cubic strontium chloride by DFT (PBEsol) -> low-frequency dielectric constant 7.8 [experiment: static permittivity = 9.2 (fluorite, 298 K)]
WOCl4 (tungsten oxytetrachloride) (I4) by revPBE+D3 (remark: D3 may have made this false) -> enthalpy of formation -1.28 eV atom⁻¹ [experiment: formation enthalpy = -689 kJ/mol (tetragonal)]
inverse spinel iron orthotitanate (Imma) by vdW-DF-cx -> Fe spin magnetic moment ms 3.12 Bohr magnetons [experiment: Fe2TiO4 (phase not stated): ordered moment = 4.2 μB (for Fe, 4.2 K)]
Pb3BiV3O12 (Cc), geometry optimized with r2SCAN by LC-ωPBE -> computed E_gap 8.70 eV
rocksalt tin telluride by r2SCAN+rVV10 (remark: negative for an imaginary frequency, so the structure is unstable in this method) -> zone-center TO phonon frequency -31.5 cm-1 [experiment: zone-centre TO phonon = 3.2 meV (rock salt, 4 K)]
Li2GeO3 (lithium metagermanate) (Cmc21) by revPBE -> computed E_gap 3.60 eV [experiment: optical gap = 6.0 eV]
pyrite iron disulfide (Pa-3) by vdW-DF-cx -> computed E_gap 0.28 eV
δ-titanium hydride by MS2 -> enthalpy of formation -0.57 eV atom⁻¹ [experiment: formation enthalpy = -144 kJ/mol (cubic, 298 K)]
double perovskite Cs2NaFeCl6 (Fm-3m) by vdW-DF-cx (remark: in its own antiferromagnetic order) -> net magnetization 0.00 Bohr magnetons per atom
kagome-staircase nickel orthovanadate by rev-vdW-DF2 -> bulk modulus 138 GPa [experiment: bulk modulus = 139 GPa (orthorhombic, kagome staircase, 298 K, third-order Birch-Murnaghan fit, hydrostatic data to 7.6 GPa, high-pressure powder XRD)]
HgF (mercurous fluoride) (I4/mmm) by HSEsol -> enthalpy of formation -1.25 eV atom⁻¹ [experiment: formation enthalpy = -485.3 kJ/mol for Hg2F2, or -1.257 eV/atom (tetragonal, 298 K)]
cubic Laves phase yttrium dialuminide by r2SCAN meta-GGA -> atomization energy per atom 4.35 eV atom⁻¹